According to DFT-HSE06, B1 BaO (on the r2SCAN structure) (remark: on the structure from r²SCAN, of the electrons alone, at long wavelengths) has a refraction index of 1.92 and a birefringence δ of 0.000. As measured, it has a refractive index of 1.98 (at 589.3 nm, 293 K).

At the r²SCANh level, olivine LiMnPO4 shows a lattice parameter a of 10.394 Å, a lattice parameter b of 6.080 Å and a cell parameter along the c axis of 4.714 Å. In the lab, it shows a = 10.46, b = 6.1, c = 4.744 Å (diffraction, on the paper's own axes).

At the rVV10 level, tetragonal Fe2Ge3 (space group P-4c2) shows a V/N of 14.2 Å^3/atom.

According to DFT-r2SCAN, cubic Mn3Al2Si3O12 (space group Ia-3d) has a C33 of 307 GPa, a C44 of 91.5 GPa and a C66 of 91.5 GPa. In experiments on it, the C44 is 95.2 GPa (spessartite, garnet, single crystal, 298 K, 95 mol% spessartite).

At the rev-vdW-DF2 level, CsLu7S11 (space group Cmce) shows a lattice parameter a of 15.147 Å, a lattice parameter b of 13.303 Å and a cell parameter along the c axis of 18.697 Å. Experimentally, CsLu7S11 (Cmce) has a = 15.228, b = 13.357, c = 18.777 Å (293 K, diffraction, on the paper's own axes).

According to PBE+U, tetragonal LaNiO2 (space group P4/mmm) has a bulk modulus B0 of 134 GPa.

According to DFT-PBEsol, Ta2NiS5 (space group Cmcm) has a lattice parameter a of 3.361 Å, a lattice parameter b of 12.490 Å and a cell parameter along the c axis of 14.967 Å. Measurements on it find a = 3.415, b = 12.146, c = 15.097 Å (orthorhombic, earlier experimental structure determination, on the paper's own axes).

According to r²SCAN+D4, Heusler Ni2MnSn (space group Fm-3m) has a net magnetization of 1.10 μB per atom. Measurements on Ni2MnSn (Fm-3m) find a saturation moment per atom of 1.05 μB (L2_1 Heusler).

At the B3LYP level, calcite-type GaBO3 (on the r2SCAN structure) shows a calculated smallest direct gap of 6.55 eV.

At the RPBE level, triclinic Pb2V2O5(SeO3)2 (space group P-1) (remark: it relaxed far from the starting structure) shows a formation enthalpy of -1.49 eV/atom.

According to DFT (LDA), perovskite YbFeO3 has a m_spin(Yb) of 0.57 μ_B and a m_spin(Fe) of 1.11 μ_B.

According to BEEF-vdW, mullite-type PbAlO(BO3) has a calculated smallest direct gap of 3.20 eV.

At the PBE0 level, monoclinic AlI3 (space group P21/c) shows a lattice parameter a of 10.232 Å, a lattice parameter b of 6.772 Å, a cell parameter along the c axis of 12.776 Å and a crystallographic angle β of 108.43 °.

According to MS2, monoclinic CeWO4Cl (space group Pc) has a V/N of 15.8 Å^3/atom. Experiment gives it a volume of 15.78 Å³/atom (298 K, diffraction).

According to BLYP, X2-Y2SiO5 has a V/N of 14.2 Å^3/atom. When Y2SiO5 (C2/c) is measured, the volume is 13.83 Å³/atom (diffraction).

According to MS2, rock-salt CaO has a compressional wave velocity vp of 8.11 km s⁻¹, a shear sound velocity of 4.90 km s⁻¹ and a Debye temperature of 673 K. In the lab, it shows a longitudinal speed of sound of 8.155 km/s (rock salt, 298 K, Hill average of single-crystal constants, ultrasonic pulse), a transverse speed of sound of 4.905 km/s (300 K, isotropic average from elastic moduli) and a Debye temperature of 673 K (rock salt, single crystal, 298 K, from elastic constants, Hill average from single-crystal constants).

At the DD-r²SCANH with spin-orbit coupling level, tetragonal PtS (on the r2SCAN structure) shows a calculated band gap of 1.26 eV. As measured, it has a band gap of 0.64 eV (thermal gap).

According to optB86b-vdW, cubic HfPtSn (space group F-43m) has a lattice parameter a of 6.339 Å. In experiments on it, a = 6.31 Å (diffraction).

According to vdW-DF-cx, KOs2O6 (space group Fd-3m) has a m_spin(Os) of 0.00 μ_B.

According to DFT (LDA), γ'-MoC has a formation enthalpy of -0.01 eV/atom. As measured, MoC (phase not stated) has a formation enthalpy of -8.368 kJ/mol (298 K).

According to r²SCAN+D4, Ba2B6O9(OH)4 (space group P21) has a formation enthalpy of -2.46 eV/atom.

According to PBE0, body-centered orthorhombic BeH2 has a bulk modulus B0 of 25 GPa.

According to r²SCAN+rVV10, tetragonal spinel LiZnNbO4 (space group P4322) has a V/N of 10.9 Å^3/atom. Measurements on it find a volume of 11.07 Å³/atom (293 K, diffraction).

At the r²SCANh level, calcite-type MnCO3 shows a lattice parameter a of 4.762 Å and a cell parameter along the c axis of 15.564 Å. When it is measured, a = 4.777, c = 15.664 Å (calcite type (rhodochrosite), 299 K, X-ray diffraction).

According to revPBE+D3, hexagonal InGaO3 (space group P63/mmc) has a V/N of 11.8 Å^3/atom. Experimentally, it has a volume of 11.42 Å³/atom (diffraction).

According to vdW-DF3-opt2, Ca3Al2Si3O12 garnet has a C33 of 310 GPa, a C44 of 98.2 GPa and a C66 of 98.2 GPa. When it is measured, the C44 is 105 GPa (295 K, Brillouin scattering).

At the rVV10 level, Heusler Ni2HfSn shows a lattice parameter a of 6.315 Å. Experimentally, it has a = 6.24 Å (diffraction).

According to r²SCAN0, zircon-type YbVO4 has a net magnetization of 0.17 μB per atom.

According to AM05, orthorhombic Ba5(BO3)3F (space group Pnma) has a V/N of 16.2 Å^3/atom. Experimentally, Ba5(BO3)3F (Pnma) has a volume of 16.12 Å³/atom (293 K, diffraction).

According to revPBE, bütschliite K2Ca(CO3)2 has a lattice parameter a of 5.505 Å and a cell parameter along the c axis of 19.372 Å. As measured, it has a = 5.38, c = 18.12 Å (X-ray diffraction).

At the optB86b-vdW level, rock-salt LiF shows a formation enthalpy of -3.08 eV/atom. Experimentally, LiF (Fm-3m) has a formation enthalpy of -147.45 kcal/mol (single crystal, 298.15 K).

At the rev-vdW-DF2 level, orthorhombic Cs2HgSe2 (space group Pbam) shows a lattice parameter a of 8.257 Å, a lattice parameter b of 10.295 Å and a cell parameter along the c axis of 4.755 Å. In the lab, it shows a = 8.185, b = 10.33, c = 4.711 Å (100 K, diffraction, on the paper's own axes).